Relaxed structures from a DFT study of N on O's site in PbTiO3 (P4mm)

They can include metastable forms and reference structures, such as a clean host or a free molecule. Learned potentials proposed many of the starting structures, and made any amorphous part.

A periodic cell (NO35Pb12Ti12, charge +5), relaxed in r2SCAN with forces of up to 0.23 eV/Å left:
60
Lattice="7.6846 -3.8423 4.4826 3.8423 7.6846 -4.4826 -3.8423 7.6846 4.4826" pbc="T T T"
O 3.889 5.866 -2.93
Ti 5.711 5.593 -2.397
O 1.825 2.064 -0.575
O 5.611 5.676 -0.629
O 2.002 5.775 -0.596
O 1.962 9.579 -0.582
N 1.67 0.938 -0.016
Pb 0.037 11.573 -0.015
Pb 7.543 3.845 0.099
Pb 3.914 3.952 0.082
Pb 0.053 7.628 0.104
Pb 3.781 7.636 0.075
Pb 3.787 11.501 0.078
Pb 7.656 7.64 0.158
O 1.374 1.013 1.288
O 9.72 3.929 1.631
O 5.802 0.053 1.732
O 7.732 1.999 1.742
O 0.016 5.787 1.695
O -0.014 9.587 1.715
O 3.784 9.588 1.706
O 1.903 11.492 1.712
O 5.733 3.87 1.779
O 3.794 5.706 1.81
O 7.575 5.761 1.845
O 5.694 7.592 1.778
O 1.911 7.674 1.756
O 3.902 1.901 1.899
O 1.801 3.873 1.931
Ti 5.655 9.508 2.028
Ti 9.659 1.953 2.129
Ti 5.843 1.94 2.234
Ti 9.382 5.738 2.158
Ti 1.886 5.811 2.25
Ti 1.885 9.562 2.172
Ti 5.641 5.738 2.336
Ti 2.248 2.237 2.5
O 5.803 -1.886 3.942
O -1.878 5.693 3.932
O 1.911 9.629 3.947
O 5.69 9.555 3.85
O 5.879 1.852 4.001
O 1.819 5.869 4.027
Pb 7.221 11.271 4.136
O 1.893 1.848 4.208
O 5.715 5.768 4.162
Pb 7.592 0.133 4.494
Pb 0.232 7.586 4.53
Pb 3.82 7.818 4.579
Pb 3.816 3.818 4.766
O 5.902 -0.106 6.191
O 3.851 1.844 6.248
O 5.728 3.838 6.223
O 3.824 5.773 6.219
Ti 5.768 5.804 6.199
O -0.106 5.956 6.238
O 5.802 7.723 6.194
O 1.891 3.864 6.279
Ti 5.792 1.901 6.658
Ti 1.895 5.801 6.657

A periodic cell (NO35Pb12Ti12, charge +4, atomic moments summing to 0.8 μB), relaxed in r2SCAN with forces of up to 0.23 eV/Å left:
60
Lattice="7.6846 -3.8423 4.4826 3.8423 7.6846 -4.4826 -3.8423 7.6846 4.4826" pbc="T T T"
O 3.879 5.854 -2.915
Ti 5.718 5.6 -2.42
O 5.643 5.702 -0.654
O 1.858 2.101 -0.599
O 1.993 5.776 -0.593
O 1.953 9.571 -0.563
N 1.732 0.937 0.036
Pb -0.003 11.551 0.011
Pb 7.545 3.833 0.096
Pb 3.915 3.938 0.068
Pb 0.03 7.635 0.132
Pb 3.806 7.636 0.083
Pb 3.808 11.5 0.076
Pb 7.655 7.644 0.15
O 1.205 1.102 1.329
O 5.81 0.051 1.731
O 7.726 1.993 1.739
O 9.693 3.921 1.659
O 0.013 5.785 1.717
O -0.007 9.598 1.693
O 3.789 9.585 1.69
O 1.914 11.5 1.699
O 5.737 3.865 1.784
O 3.806 5.715 1.798
O 5.699 7.595 1.767
O 1.91 7.672 1.771
O 3.9 1.881 1.864
O 1.823 3.872 1.871
O 7.582 5.769 1.855
Ti 9.652 1.964 2.133
Ti 5.668 9.518 2.051
Ti 5.835 1.927 2.238
Ti 9.383 5.732 2.178
Ti 1.905 5.79 2.245
Ti 1.898 9.568 2.153
Ti 5.649 5.737 2.345
Ti 2.232 2.208 2.457
O 5.769 -1.878 3.925
O -1.88 5.691 3.941
O 5.664 9.529 3.852
O 1.931 9.663 3.926
O 5.857 1.854 4.003
O 1.864 5.792 4.013
O 1.9 1.861 4.181
O 5.709 5.766 4.154
Pb 7.257 11.312 4.157
Pb 7.63 0.114 4.5
Pb 0.217 7.61 4.462
Pb 3.827 7.785 4.586
Pb 3.818 3.831 4.759
O 5.909 -0.116 6.204
O 3.817 5.766 6.212
O -0.103 5.965 6.201
O 5.79 7.721 6.197
O 3.853 1.838 6.256
O 5.733 3.842 6.255
O 1.879 3.86 6.267
Ti 5.757 5.803 6.327
Ti 1.878 5.811 6.641
Ti 5.792 1.886 6.668

A periodic cell (NO68Pb23Ti23, charge +5), relaxed in r2SCAN with forces of up to 0.14 eV/Å left:
115
Lattice="-11.5269 3.8423 0 0 -11.5269 4.4826 -3.8423 7.6846 8.9651" pbc="T T T"
O -1.787 0.088 1.59
O -11.504 2.021 1.55
O -3.834 -1.792 1.706
O -9.592 -0.049 1.708
O -5.874 0.043 1.673
O -3.938 1.907 1.746
O -7.808 2.143 1.652
Ti -9.664 1.74 2.027
Ti -9.593 -1.996 2.13
Ti -1.913 -1.884 2.128
Ti -2.158 1.89 2.115
Ti -5.765 -1.897 2.15
Ti -5.886 1.933 2.158
O -9.681 1.947 3.782
O -5.729 -5.774 3.877
O -1.864 -5.799 3.921
O -9.686 -5.616 3.866
O -9.598 -2.003 3.892
O -5.813 -1.975 3.918
O -1.883 -1.872 3.877
O -1.94 1.849 3.869
O -5.872 1.903 3.905
O -9.657 5.739 4.098
Pb -7.383 -7.797 4.385
N -9.837 -6.734 4.422
Pb -3.805 -7.637 4.54
Pb -7.512 -3.726 4.524
Pb -11.589 -3.624 4.459
Pb -3.784 -3.826 4.642
Pb -7.697 -0.006 4.613
Pb -11.523 0.074 4.625
Pb -7.751 3.736 4.57
Pb -11.573 3.809 4.61
Pb -3.821 3.786 4.607
Pb -3.833 -0.033 4.652
O -10.132 -6.673 5.729
O -5.736 -7.679 6.129
O -5.782 3.792 6.136
O -7.699 5.744 6.122
O -1.749 -7.799 6.183
O -3.764 -5.842 6.184
O -5.699 -3.875 6.199
O -7.686 -1.98 6.197
O -11.508 -1.886 6.165
O -9.602 0.021 6.205
O -5.79 -0.031 6.218
O -7.707 1.909 6.191
O -3.857 1.888 6.199
O -9.622 3.817 6.221
O -11.552 5.76 6.223
O -13.458 7.663 6.195
O -7.589 -5.775 6.285
O -9.705 -3.792 6.303
O -1.925 -3.832 6.266
O -3.814 -1.925 6.259
O -11.552 1.906 6.262
O -13.452 3.8 6.258
Ti -5.837 5.667 6.489
Ti -5.785 1.887 6.628
Ti -9.625 5.763 6.551
Ti -5.656 -5.793 6.682
Ti -1.865 -5.778 6.662
Ti -5.754 -1.939 6.684
Ti -9.591 -1.847 6.676
Ti -9.61 1.942 6.703
Ti -13.46 5.743 6.664
Ti -13.442 1.913 6.755
Ti -9.242 -5.414 6.905
O -5.853 5.701 8.3
O -9.596 5.811 8.346
O -5.679 -5.797 8.446
O -13.414 -1.967 8.411
O -9.603 -1.85 8.44
O -5.783 -1.937 8.439
O -5.757 1.943 8.399
O -13.457 5.782 8.427
O -13.448 9.585 8.402
O -9.582 1.94 8.465
O -13.435 1.918 8.581
Pb -4.281 7.371 8.612
Pb -11.438 -0.089 9.045
Pb -3.932 0.071 9.031
Pb -3.883 3.766 9
Pb -11.406 3.936 9.007
Pb -11.548 7.613 8.972
Pb -7.853 7.655 9.005
Pb -11.593 -3.862 9.096
Pb -3.901 -3.943 9.053
Pb -7.668 0.036 9.087
Pb -7.667 3.869 9.063
Pb -7.628 -3.748 9.158
O -3.838 -1.929 10.635
Ti -13.423 1.912 10.579
O -13.465 3.828 10.634
O -11.52 5.744 10.641
O -3.857 -5.776 10.686
O -5.763 -3.858 10.671
O -9.587 -3.825 10.679
O -11.523 -1.923 10.67
O -7.668 -1.917 10.683
O -13.445 -0.003 10.668
O -9.6 0.011 10.676
O -5.751 0.025 10.683
O -11.517 1.948 10.671
O -3.846 1.929 10.65
O -7.656 1.951 10.671
O -9.572 3.889 10.655
O -5.744 3.897 10.682
Ti -13.452 -1.932 11.125
Ti -9.6 -1.924 11.067
Ti -5.728 -1.885 11.108
Ti -9.579 1.951 11.071
Ti -5.755 1.962 11.109
O -9.659 -1.869 12.86
O -5.672 -1.914 12.876

A periodic cell (NO68Pb23Ti23, charge +4, atomic moments summing to 0.8 μB), relaxed in r2SCAN with forces of up to 0.14 eV/Å left:
115
Lattice="-11.5269 3.8423 0 0 -11.5269 4.4826 -3.8423 7.6846 8.9651" pbc="T T T"
O -1.817 0.066 1.625
O -11.496 2.019 1.582
O -7.812 2.158 1.647
O -1.902 -3.794 1.723
O -3.839 -1.813 1.719
O -9.581 -0.054 1.723
O -5.878 0.04 1.678
O -3.933 1.908 1.761
Ti -9.654 1.73 2.041
Ti -9.595 -1.996 2.127
Ti -1.914 -1.884 2.139
Ti -5.892 1.94 2.143
Ti -2.148 1.881 2.122
Ti -5.765 -1.901 2.156
O -9.68 -5.554 3.796
O -9.672 1.957 3.794
O -1.874 -5.796 3.933
O -5.728 -5.748 3.883
O -9.598 -2.016 3.888
O -5.813 -1.962 3.921
O -1.885 -1.873 3.888
O -1.926 1.846 3.877
O -5.889 1.913 3.891
O -9.679 5.731 4.094
Pb -7.43 -7.774 4.349
Pb -3.806 -7.638 4.549
N -9.769 -6.676 4.494
Pb -11.545 -3.678 4.487
Pb -7.548 -3.744 4.524
Pb -3.795 -3.826 4.642
Pb -7.691 -0.003 4.611
Pb -3.821 -0.035 4.649
Pb -11.537 0.061 4.638
Pb -7.747 3.741 4.565
Pb -11.57 3.806 4.604
Pb -3.826 3.792 4.597
O -10.414 -6.462 5.738
O -5.729 -7.679 6.129
O -5.774 3.791 6.124
O -7.704 5.736 6.127
O -1.748 -7.8 6.199
O -3.77 -5.836 6.178
O -5.718 -3.876 6.194
O -7.688 -1.963 6.194
O -11.508 -1.88 6.185
O -9.6 0.024 6.193
O -5.792 -0.025 6.207
O -7.709 1.915 6.187
O -3.858 1.888 6.187
O -9.632 3.815 6.219
O -11.557 5.763 6.219
O -13.462 7.663 6.192
O -7.622 -5.812 6.289
O -9.683 -3.775 6.309
O -1.932 -3.838 6.263
O -3.824 -1.923 6.254
O -11.556 1.9 6.269
O -13.454 3.8 6.262
Ti -5.835 5.673 6.52
Ti -5.784 1.893 6.628
Ti -9.625 5.762 6.55
Ti -5.677 -5.795 6.668
Ti -1.869 -5.782 6.662
Ti -5.762 -1.937 6.668
Ti -9.591 -1.843 6.69
Ti -9.612 1.94 6.7
Ti -13.462 5.739 6.659
Ti -13.448 1.908 6.772
Ti -9.295 -5.446 6.883
O -5.861 5.667 8.311
O -9.595 5.825 8.342
O -5.678 -5.798 8.428
O -13.422 -1.962 8.412
O -5.788 -1.94 8.423
O -5.758 1.959 8.395
O -13.459 5.789 8.42
O -13.453 9.576 8.411
O -9.597 -1.837 8.451
O -9.576 1.928 8.46
O -13.443 1.908 8.581
Pb -4.218 7.402 8.659
Pb -3.922 0.042 9.037
Pb -3.901 3.758 9.01
Pb -11.425 3.901 9.018
Pb -11.531 7.597 8.971
Pb -7.836 7.65 9.012
Pb -11.587 -3.862 9.094
Pb -3.9 -3.934 9.057
Pb -7.633 -3.769 9.139
Pb -11.45 -0.075 9.062
Pb -7.676 0.028 9.093
Pb -7.668 3.868 9.068
O -3.855 -1.931 10.612
O -11.508 1.953 10.646
O -13.468 3.835 10.606
O -11.52 5.735 10.636
O -3.85 -5.779 10.684
O -5.773 -3.864 10.665
O -9.594 -3.834 10.659
O -11.527 -1.928 10.68
O -7.667 -1.922 10.672
O -13.437 0 10.703
O -9.6 0.009 10.693
O -5.751 0.019 10.686
Ti -13.43 1.908 10.692
O -7.655 1.942 10.683
O -3.845 1.933 10.655
O -9.577 3.885 10.657
Ti -13.457 -1.948 11.135
Ti -9.595 -1.937 11.075
Ti -5.739 -1.895 11.114
Ti -9.571 1.954 11.079
Ti -5.753 1.954 11.127
O -9.618 -1.941 12.857
O -5.699 -1.912 12.88

A periodic cell (NO35Pb12Ti12, charge +4, atomic moments summing to 0.8 μB), relaxed in r2SCAN with forces of up to 0.63 eV/Å left:
60
Lattice="7.6846 -3.8423 4.4826 3.8423 7.6846 -4.4826 -3.8423 7.6846 4.4826" pbc="T T T"
O 3.929 5.864 -2.778
Ti 5.786 5.55 -2.373
O 5.799 5.683 -0.607
O 1.977 5.849 -0.554
O 2.013 9.592 -0.575
O 1.923 1.988 -0.495
Pb 4.01 4.051 0.003
Pb -0.034 7.728 0.071
Pb -0.031 11.494 0.062
Pb 3.85 11.524 0.063
Pb 7.669 3.874 0.17
Pb 3.742 7.657 0.202
Pb 7.757 7.631 0.272
Ti 1.915 2.215 1.362
O 0.057 1.924 1.633
O 3.778 1.935 1.639
O 1.943 11.446 1.643
O 5.734 0.022 1.679
O 5.731 3.877 1.722
O 9.638 3.869 1.668
O 1.903 3.953 1.672
O -0.023 5.819 1.699
O 3.845 5.803 1.705
O 1.906 7.706 1.687
O -0.007 9.595 1.724
O 3.871 9.592 1.71
O 7.68 1.928 1.787
O 7.696 5.771 1.769
O 5.778 7.712 1.766
N 1.919 0.04 2.043
Ti 5.694 1.956 2.126
Ti 1.898 5.83 2.141
Ti 9.595 1.97 2.168
Ti 5.768 5.797 2.227
Ti 9.672 5.765 2.154
Ti 1.938 9.574 2.17
Ti 5.753 9.62 2.257
O 1.93 0.719 3.047
O 5.749 -1.891 3.909
O 5.7 1.927 3.897
O 1.881 5.852 3.909
O 1.923 9.575 3.931
O -1.889 5.765 3.968
O 5.757 5.769 3.996
O 5.806 9.649 4.023
Pb 7.47 0.234 4.428
Pb 0.207 7.629 4.417
Pb 7.479 11.468 4.423
Pb 3.882 3.893 4.636
Pb 3.856 7.736 4.636
O -0.044 5.82 6.131
O 5.785 0.029 6.188
O 3.811 1.948 6.226
O 1.894 3.858 6.209
O 5.719 3.889 6.219
O 3.853 5.798 6.208
O 5.829 7.718 6.225
Ti 1.918 5.787 6.628
Ti 5.782 5.815 6.625
Ti 5.753 1.966 6.691

A periodic cell (NO35Pb12Ti12, charge +5), relaxed in HSE06:
60
Lattice="7.6846 -3.8423 4.4826 3.8423 7.6846 -4.4826 -3.8423 7.6846 4.4826" pbc="T T T"
O 3.89 5.857 -2.922
Ti 5.712 5.561 -2.395
O 5.614 5.659 -0.658
O 1.847 2.081 -0.579
O 2.009 5.771 -0.627
O 1.951 9.572 -0.584
N 1.689 1.004 -0.017
Pb 0.029 11.573 0.009
Pb 7.546 3.839 0.132
Pb 3.945 3.974 0.116
Pb 0.045 7.617 0.131
Pb 3.785 7.649 0.107
Pb 3.807 11.484 0.109
Pb 7.641 7.646 0.185
O 1.407 1.067 1.248
O 9.713 3.936 1.642
O 5.798 0.048 1.719
O 7.732 1.991 1.737
O 0.011 5.777 1.701
O -0.027 9.585 1.708
O 3.788 9.583 1.702
O 1.898 11.479 1.699
O 5.743 3.87 1.788
O 3.8 5.716 1.817
O 5.697 7.594 1.79
O 1.902 7.67 1.752
O 3.917 1.912 1.929
O 7.562 5.763 1.866
O 1.821 3.886 1.95
Ti 5.649 9.507 2.045
Ti 9.656 1.948 2.138
Ti 5.851 1.931 2.243
Ti 9.35 5.73 2.191
Ti 1.885 9.555 2.169
Ti 5.636 5.74 2.344
Ti 1.89 5.817 2.257
Ti 2.28 2.264 2.504
O 5.687 9.563 3.825
O 5.78 -1.886 3.893
O -1.893 5.703 3.894
O 1.916 9.64 3.903
O 5.903 1.827 3.975
O 1.814 5.883 3.997
O 5.715 5.772 4.144
O 1.875 1.835 4.169
Pb 7.21 11.262 4.158
Pb 7.568 0.15 4.537
Pb 0.253 7.564 4.542
Pb 3.808 7.8 4.606
Pb 3.808 3.818 4.796
O 5.894 -0.129 6.199
O 3.848 1.84 6.235
O 5.725 3.841 6.203
O 3.832 5.771 6.206
Ti 5.775 5.808 6.169
O -0.119 5.938 6.215
O 5.795 7.716 6.175
O 1.888 3.862 6.261
Ti 5.78 1.904 6.662
Ti 1.896 5.795 6.653

A periodic cell (NO35Pb12Ti12, charge +4, net moment 1 μB), relaxed in HSE06 with forces of up to 0.13 eV/Å left:
60
Lattice="7.6846 -3.8423 4.4826 3.8423 7.6846 -4.4826 -3.8423 7.6846 4.4826" pbc="T T T"
O 3.885 5.851 -2.91
Ti 5.719 5.564 -2.412
O 5.645 5.679 -0.678
O 1.86 2.105 -0.616
O 2 5.77 -0.627
O 1.941 9.566 -0.575
Pb -0.016 11.534 0.037
N 1.74 0.992 0.062
Pb 7.554 3.82 0.134
Pb 3.932 3.951 0.11
Pb 3.811 7.645 0.115
Pb 3.832 11.486 0.108
Pb 0.02 7.632 0.158
Pb 7.644 7.654 0.184
O 1.171 1.2 1.296
O 5.807 0.042 1.724
O 7.726 1.983 1.736
O 9.692 3.925 1.658
O 0.008 5.778 1.724
O -0.019 9.595 1.69
O 3.795 9.583 1.685
O 1.909 11.482 1.693
O 5.74 3.857 1.785
O 3.811 5.728 1.795
O 5.707 7.603 1.768
O 1.903 7.67 1.759
O 3.903 1.875 1.889
O 1.848 3.892 1.894
O 7.575 5.765 1.864
Ti 9.647 1.96 2.14
Ti 5.668 9.52 2.062
Ti 5.837 1.917 2.245
Ti 9.36 5.725 2.198
Ti 1.902 9.555 2.154
Ti 5.648 5.737 2.342
Ti 1.911 5.801 2.253
Ti 2.246 2.232 2.451
O 5.675 9.547 3.824
O 5.762 -1.885 3.879
O -1.893 5.699 3.901
O 1.931 9.659 3.887
O 5.877 1.835 3.974
O 1.871 5.817 3.986
O 1.887 1.856 4.14
O 5.708 5.769 4.113
Pb 7.27 11.298 4.187
Pb 7.614 0.124 4.543
Pb 0.216 7.598 4.481
Pb 3.824 7.767 4.615
Pb 3.82 3.836 4.777
O 5.905 -0.135 6.208
O 3.854 1.842 6.241
O 5.735 3.849 6.243
O 1.881 3.861 6.248
O 3.829 5.766 6.201
O -0.117 5.951 6.186
O 5.79 7.711 6.183
Ti 5.761 5.8 6.338
Ti 1.878 5.805 6.642
Ti 5.784 1.887 6.67

A periodic cell (NO35Pb12Ti12, charge +5), relaxed in DD-RSH-CAM with forces of up to 0.23 eV/Å left:
60
Lattice="7.6846 -3.8423 4.4826 3.8423 7.6846 -4.4826 -3.8423 7.6846 4.4826" pbc="T T T"
O 3.892 5.842 -2.912
Ti 5.715 5.529 -2.397
O 5.618 5.618 -0.673
O 1.856 2.1 -0.615
O 2.003 5.754 -0.64
O 1.938 9.563 -0.59
N 1.696 1.053 -0.036
Pb 0.022 11.584 0.007
Pb 7.539 3.822 0.149
Pb 3.95 3.987 0.137
Pb 3.785 7.651 0.121
Pb 3.806 11.479 0.114
Pb 0.044 7.605 0.15
Pb 7.636 7.651 0.205
O 1.43 1.15 1.214
O 5.803 0.044 1.711
O 7.728 1.978 1.735
O 9.691 3.929 1.655
O 0.005 5.774 1.715
O 1.896 7.666 1.741
O -0.034 9.582 1.693
O 3.785 9.577 1.69
O 1.892 11.462 1.676
O 5.746 3.873 1.808
O 3.809 5.732 1.828
O 5.699 7.596 1.793
O 7.55 5.759 1.875
O 3.941 1.918 1.961
O 1.852 3.908 1.978
Ti 5.648 9.511 2.04
Ti 9.655 1.936 2.137
Ti 9.329 5.721 2.202
Ti 1.881 9.55 2.154
Ti 5.855 1.925 2.26
Ti 1.889 5.819 2.266
Ti 5.639 5.746 2.362
Ti 2.311 2.29 2.507
O 5.698 9.583 3.803
O 5.778 -1.901 3.87
O -1.912 5.707 3.881
O 1.91 9.631 3.878
O 5.932 1.805 3.978
O 1.807 5.913 3.995
O 1.883 1.839 4.154
O 5.712 5.772 4.157
Pb 7.199 11.266 4.194
Pb 7.551 0.142 4.573
Pb 0.245 7.558 4.564
Pb 3.813 7.813 4.611
Pb 3.815 3.819 4.806
O 5.861 -0.137 6.21
O 3.844 1.85 6.223
O 5.72 3.842 6.196
O 1.897 3.857 6.24
O 3.836 5.764 6.186
Ti 5.781 5.809 6.154
O -0.118 5.906 6.21
O 5.798 7.708 6.159
Ti 1.906 5.789 6.644
Ti 5.77 1.911 6.658

A periodic cell (NO35Pb12Ti12, charge +4, net moment 1 μB), relaxed in DD-RSH-CAM with forces of up to 0.21 eV/Å left:
60
Lattice="7.6846 -3.8423 4.4826 3.8423 7.6846 -4.4826 -3.8423 7.6846 4.4826" pbc="T T T"
O 3.886 5.839 -2.901
Ti 5.717 5.529 -2.415
O 1.869 2.111 -0.654
O 5.644 5.636 -0.694
O 1.995 5.753 -0.638
O 1.926 9.557 -0.581
Pb -0.025 11.535 0.037
N 1.753 1.031 0.053
Pb 7.543 3.801 0.149
Pb 3.939 3.966 0.128
Pb 3.812 7.648 0.128
Pb 3.833 11.481 0.113
Pb 0.017 7.624 0.177
Pb 7.64 7.66 0.203
O 1.194 1.287 1.265
O 5.81 0.038 1.718
O 7.724 1.971 1.737
O 9.676 3.921 1.668
O 0.002 5.775 1.735
O 1.897 7.67 1.748
O -0.026 9.593 1.678
O 3.795 9.578 1.675
O 1.902 11.462 1.67
O 5.739 3.858 1.801
O 3.816 5.746 1.805
O 5.71 7.608 1.77
O 3.919 1.882 1.918
O 1.882 3.918 1.923
O 7.561 5.758 1.869
Ti 9.647 1.949 2.141
Ti 5.67 9.524 2.055
Ti 1.898 9.552 2.141
Ti 9.336 5.718 2.209
Ti 5.838 1.911 2.255
Ti 1.908 5.81 2.264
Ti 5.649 5.741 2.354
Ti 2.271 2.261 2.456
O 5.689 9.57 3.803
O 5.76 -1.898 3.854
O -1.906 5.704 3.89
O 1.923 9.653 3.863
O 5.902 1.812 3.972
O 1.863 5.848 3.985
O 1.89 1.86 4.128
O 5.707 5.77 4.117
Pb 7.27 11.298 4.223
Pb 0.218 7.589 4.504
Pb 7.599 0.119 4.579
Pb 3.826 7.772 4.622
Pb 3.828 3.843 4.789
O 5.872 -0.144 6.218
O 3.853 1.851 6.226
O 5.732 3.849 6.234
O 1.888 3.858 6.225
O 3.834 5.764 6.181
O -0.12 5.915 6.185
O 5.792 7.705 6.168
Ti 5.767 5.799 6.337
Ti 1.888 5.801 6.629
Ti 5.777 1.892 6.67

A periodic cell (NO35Pb12Ti12, charge +4, atomic moments summing to 0.8 μB), relaxed in r2SCAN with forces of up to 0.59 eV/Å left:
60
Lattice="7.6846 -3.8423 4.4826 3.8423 7.6846 -4.4826 -3.8423 7.6846 4.4826" pbc="T T T"
O 3.883 5.869 -2.912
Ti 5.72 5.596 -2.421
O 5.641 5.701 -0.654
O 1.858 2.094 -0.621
O 2.003 5.773 -0.591
O 1.96 9.569 -0.557
N 1.727 0.976 0.064
Pb 7.557 3.819 0.096
Pb 3.916 3.939 0.082
Pb 0.037 7.621 0.126
Pb 3.798 7.632 0.102
Pb 3.813 11.493 0.09
Pb 7.662 7.633 0.156
O 1.13 1.184 1.306
O 5.824 0.047 1.726
O 7.728 1.996 1.741
O 9.708 3.92 1.657
O 0.012 5.789 1.73
O -0.002 9.599 1.685
O 3.789 9.586 1.692
O 1.913 11.495 1.699
O 5.729 3.855 1.78
O 3.806 5.717 1.794
O 5.706 7.592 1.769
O 1.905 7.67 1.768
O 3.889 1.845 1.876
O 1.825 3.88 1.884
O 7.584 5.761 1.856
Ti 5.67 9.513 2.044
Ti 9.648 1.964 2.135
Ti 5.831 1.921 2.235
Ti 9.387 5.725 2.182
Ti 1.901 9.562 2.154
Ti 5.65 5.729 2.336
Ti 1.909 5.793 2.255
Ti 2.225 2.211 2.466
O 5.667 9.531 3.848
O 5.77 -1.872 3.918
O -1.88 5.704 3.942
O 1.928 9.671 3.925
O 5.86 1.844 4
O 1.873 5.798 4.02
O 5.71 5.761 4.14
O 1.881 1.847 4.182
Pb 7.268 11.298 4.153
Pb 7.631 0.118 4.507
Pb 0.211 7.615 4.454
Pb 7.675 7.704 4.488
Pb 3.817 7.785 4.582
Pb 3.816 3.832 4.75
O 5.93 -0.122 6.217
O 3.819 5.767 6.208
O -0.107 5.985 6.203
O 5.8 7.725 6.195
O 3.855 1.837 6.25
O 5.736 3.838 6.255
O 1.876 3.861 6.257
Ti 5.765 5.8 6.318
Ti 1.878 5.809 6.634
Ti 5.79 1.885 6.666

A periodic cell (NO35Pb12Ti12, charge +4, atomic moments summing to 0.8 μB), relaxed in r2SCAN with forces of up to 0.47 eV/Å left:
60
Lattice="7.6846 -3.8423 4.4826 3.8423 7.6846 -4.4826 -3.8423 7.6846 4.4826" pbc="T T T"
O 3.888 5.862 -2.919
Ti 5.717 5.576 -2.418
O 5.643 5.684 -0.653
O 1.861 2.094 -0.619
O 1.994 5.771 -0.589
O 1.955 9.563 -0.566
N 1.726 0.988 0.087
Pb 7.557 3.82 0.095
Pb 3.91 3.946 0.083
Pb 0.036 7.622 0.131
Pb 3.805 7.626 0.085
Pb 7.663 7.63 0.142
Pb 3.813 11.495 0.079
O 1.101 1.229 1.312
O 5.834 0.051 1.718
O 7.728 1.998 1.743
O 9.702 3.915 1.655
O 0.012 5.794 1.731
O -0.007 9.598 1.689
O 3.789 9.579 1.689
O 1.916 11.485 1.683
O 5.721 3.853 1.784
O 3.806 5.723 1.797
O 7.581 5.757 1.845
O 5.701 7.592 1.764
O 1.909 7.67 1.766
O 3.886 1.839 1.878
O 1.835 3.889 1.885
Ti 5.669 9.511 2.039
Ti 9.652 1.956 2.134
Ti 1.901 9.56 2.148
Ti 5.829 1.92 2.244
Ti 9.377 5.716 2.176
Ti 5.652 5.734 2.34
Ti 1.907 5.796 2.264
Ti 2.235 2.229 2.457
O 5.67 9.53 3.843
O 5.774 -1.868 3.918
O -1.882 5.703 3.945
O 1.929 9.666 3.924
O 5.864 1.845 4.005
O 1.875 5.808 4.028
O 5.712 5.759 4.147
Pb 7.272 11.302 4.148
O 1.892 1.861 4.179
Pb 7.628 0.107 4.518
Pb 0.195 7.612 4.469
Pb 7.673 7.702 4.483
Pb 3.83 7.783 4.579
Pb 3.822 3.84 4.754
O 5.915 -0.126 6.225
O 3.854 1.835 6.249
O 3.826 5.766 6.202
O -0.108 5.974 6.214
O 5.807 7.716 6.199
O 5.736 3.842 6.257
O 1.873 3.861 6.255
Ti 5.767 5.797 6.324
Ti 1.89 5.813 6.634
Ti 5.791 1.891 6.668
